Computed values

Q: What does r2SCAN+U give for Gd<sub>2</sub>MgFeO<sub>6</sub> [R-3, no. 148]?
A: The maximum on-site magnetic moment is 6.86 μ_B, the magnetisation μ<sub>0M</sub> is 1.71 T and the energetic preference for ferromagnetism over the lowest-lying alternative ordering is 1 meV per magnetic atom.

Q: What does perturbation theory for the dielectric response (r2SCAN) give for indium(III) bromide [C2/m, no. 12]?
A: The clamped-ion dielectric constant ε<sub>∞</sub> for polaron modeling is 3.81.

Q: What does r2SCAN+rVV10 give for ThSnPo [I4/mmm, no. 139]?
A: The atomic volume is 30.8 Å3/atom.

Task: estimate the r2SCAN+D4 result for Hg<sub>7</sub>Br<sub>4</sub> [C2/m, no. 12].
Answer: average electron effective mass 0.29 m_e

Task: estimate the r2SCAN+U result for CdNiO2 [R-3m].
Answer: maximum on-site magnetic moment 1.70 μ_B, magnetisation μ<sub>0M</sub> 0.00 T and energetic preference for ferromagnetism over the lowest-lying alternative ordering -5 meV per magnetic atom

Q: What does r2SCAN give for LiZnBO<sub>3</sub> [C2/c, no. 15]?
A: The largest principal effective mass of holes is 14.31 m_e, the separation ΔE between the top valence band and the next lower band at the hole band edge is 0.30 eV, the minimum interband spacing to the next-higher band over near-edge electron states is 1.40 eV, the minimum energy spacing between the highest and second-highest valence bands near the band edge is 0.00 eV, the splitting between the spin-up and spin-down conduction band minima is 0.00 eV and the depth of the highest opposite-spin valence state below the valence band maximum is 0.00 eV.

Q: What does HSE06 give for BaMn<sub>2</sub>Sb<sub>2</sub> [I4/mmm, no. 139]?
A: The calculated direct gap E<sub>g</sub>^dir is 1.08 eV.
Experimentally, it has a band gap of 0.41 eV (tetragonal ThCr2Si2-type, four-probe electrical resistivity).

Q: What does r2SCAN give for Li<sub>2</sub>In<sub>3</sub> [R-3m, no. 166]?
A: The integrated solar absorptance A<sub>sol</sub> of an optically flat surface is 25 %, the −ε′/ε″ (532 nm) is 1.13, the optical reflectance for 532 nm light is 77 %, the T<sub>vis</sub> (daylight, 10 nm thick film) is 14 %, the absolute reflectance anisotropy between polarizations at 532 nm is 6 points and the principal plasma energy ratio ħω_p,mid/ħω_p,max is 1.

Q: What does at 0 K, r2SCAN+rVV10 give for K<sub>2</sub>MgGeSe<sub>4</sub> [I-42m, no. 121]?
A: The maximum r<sub>ij</sub>^S is 3.80 pm/V, the max. n³r^S is 39.6 pm/V and the clamped (n³r/ε)_max with ε along the field is 5.22 pm/V.

Q: What does r2SCAN give for InTaS<sub>2</sub> [P6<sub>3</sub>/mmc, no. 194]?
A: The calculated E<sub>gap</sub> is 0.00 eV.

Task: estimate the PBEsol, with HSE06's band energies result for NaH [Fm-3m] (carriers: holes).
Answer: mobility of holes along the most favourable axis, computed using full matrix elements 15 cm² V⁻¹ s⁻¹, hole weighted mobility μ<sub>w</sub> (mobility × DOS mass^(3/2)) 210 cm² V⁻¹ s⁻¹, hole transport lifetime τ<sub>tr</sub> 12 fs, proportion of the resistance to hole transport caused by acoustic modes 65 % and HSE06 valence-band density-of-states mass 5.79 m_e

Q: What does r2SCAN give for lithium orthovanadate [I-42m, no. 121]?
A: The calculated direct gap E<sub>g</sub>^dir is 4.54 eV.
Experimentally, Li3VO4 (Pmn21) has an optical gap of 3.87 eV (single crystal, UV-visible transmission edge).